First-principles data

## orthorhombic TiRhSi (210) surface (Pnma)
r²SCAN results
surface energy: 2.1 J/m2

## tetragonal LiZnAlSb$_{2}$ (P$\bar{4}$m2)
HSE results
calculated least direct gap: 1.24 eV
calculated band gap with spin-orbit coupling: 1.01 eV
density: 4.66 g/cm³
energy above competing phases: 52 meV/atom

## cubic KMoO$_{3}$ (Pm$\bar{3}$m)
r²SCAN results
remark: the magnetic order is undecided
lead of parallel spins over the best other order: 0.0 meV per magnetic atom

## monoclinic TiAl$_{2}$ (C2/m)
GGA-PBEsol results
volume: 16 Å³/atom
observed: TiAl2 (Cmmm): volume = 16.09 Å³/atom (diffraction)

## tetragonal Mo$_{8}$AlSi$_{15}$ (P4mm), dilute Al dopant
r²SCAN results
heat of solution of the dopant: -0.52 eV
heat of solution of the dopant at saturation: -0.10 eV
change of volume by one atom of the dopant: 2.2 Å³

## trigonal Ta$_{7}$N$_{9}$ (01$\bar{1}$1) surface (P321)
r²SCAN results
work function: 3.9 eV

## BaSrC3 (C2/m)
r²SCAN results
energy of formation: -0.1 eV/atom

## trigonal Zr$_{20}$Sb$_{12}$N$_{3}$Br (P$\bar{3}$1m)
r²SCAN results
bulk modulus: 113 GPa

## Cd2TiO4 (Fd-3m), N on O's site
the study of a defect (r2SCAN, against HSE06's band edges) results
defect's formation energy in mid-gap, under the growth that favours it: 3.25 eV

## monoclinic PbSnF$_{8}$ (C2/m)
r2SCAN+rVV10 results
net moment: 0.0 μB/atom

## hexagonal K$_{2}$Sc$_{6}$Te$_{9}$ (0001) surface (P$\bar{6}$2m)
r2SCAN+rVV10 results
surface energy: 0.3 J/m2

## orthorhombic Ti$_{4}$Nb$_{4}$C$_{4}$N$_{4}$H (Imm2), treated as non-magnetic
r²SCAN results
volume: 10 Å³/atom

## monoclinic Ta$_{6}$C$_{5}$ (C2/m), He interstitial defect (He$_{i}$)
r²SCAN results
remark: in a cell of 22 atoms
binding energy of one added He atom: -3.87 eV
volume that one added He atom takes up: 5.7 Å³

## cubic Ti$_{2}$OsIr$_{2}$Ge$_{2}$ (F$\bar{4}$3m)
r²SCAN results
net moment: 0.0 μB/atom

## YInS2 (C2/m)
r2SCAN+rVV10 results
volume: 26 Å³/atom

## monoclinic BeSiO$_{3}$ (Cc)
r²SCAN results
calculated band gap: 6.3 eV

## cubic PaSi$_{4}$N$_{7}$ (F$\bar{4}$3m)
r²SCAN results
net moment: 0.0 μB/atom

## trigonal LiBaThZnSi$_{2}$ (P3m1)
r²SCAN results
mean energy of a set of vacancies: 1.32 eV

## monoclinic Ba$_{2}$Ca$_{2}$SnTe$_{5}$ (C2), H interstitial defect (H$_{i}$)
the study of a defect (r2SCAN, against HSE06's band edges) results
defect's formation energy in mid-gap, under the growth that favours it: 1.41 eV

## trigonal K$_{2}$Ca$_{7}$ (P$\bar{3}$m1)
r2SCAN+rVV10 results
largest atomic moment: 0.08 μB
magnetisation: 0.00 T
size of the spin polarisation at Fermi level: 0.00 %
lead of parallel spins over the best other order: -13.4 meV per magnetic atom

## Ca2Be2As2S (R-3m)
r2SCAN+rVV10 results
volume: 19 Å³/atom

## Tm2ZrNi2 (P-1)
BEEF-vdW results
density: 8.86 g/cm³
states at Fermi level: 1.02 per eV per atom

## Bi2Se2S (R-3m)
r²SCAN results
volume: 29 Å³/atom

## Nb2WO8 (Pmn21)
r²SCAN results
density: 5.36 g/cm³
energy above competing phases: 7 meV/atom
cohesive energy: 6.64 eV/atom

## orthorhombic Y$_{2}$CrB$_{6}$ (010) surface (Pbam)
r²SCAN results
surface energy: 2.5 J/m2

## Na6BaHf2Ti6O20 (R-3)
r2SCAN+U results
volume: 13 Å³/atom

## tetragonal ordered Ta$_{0.75}$Nb$_{0.25}$Re (100) surface (I4/mmm)
r²SCAN results
surface energy: 3.4 J/m2

## orthorhombic LiBiO$_{3}$ (Pnna)
HSE results
calculated least direct gap: 2.28 eV
observed: LiBiO3 (Pccn): optical gap = 1.7 eV (diffuse reflectance)

## orthorhombic CaY$_{2}$ScAl$_{3}$HfO$_{12}$ (Ibca)
r²SCAN results
net moment: 0.0 μB/atom

## monoclinic Cu$_{2}$Ni$_{2}$TeO$_{6}$ (C2/m)
r2SCAN+U results
shear modulus: 37 GPa
Young's modulus: 101 GPa

## orthorhombic LiMg$_{2}$Hf$_{2}$TaN$_{6}$ (Fddd)
an optimally tuned hybrid (PBE-based, with a spin-orbit correction) results
calculated excess of the least direct gap over the band gap, by the optimally tuned hybrid: 0.00 eV

## orthorhombic Ag$_{3}$SF (011) surface (Pnma)
r²SCAN results
remark: on (011), nearest to Ag and F
barrier to splitting gaseous H2 in r2SCAN: 0.35 eV
barrier to splitting adsorbed H2 in r2SCAN: 0.42 eV
transition-state energy for splitting H2 in r2SCAN: 0.35 eV
energy of H2's fragments side by side in r2SCAN: -0.17 eV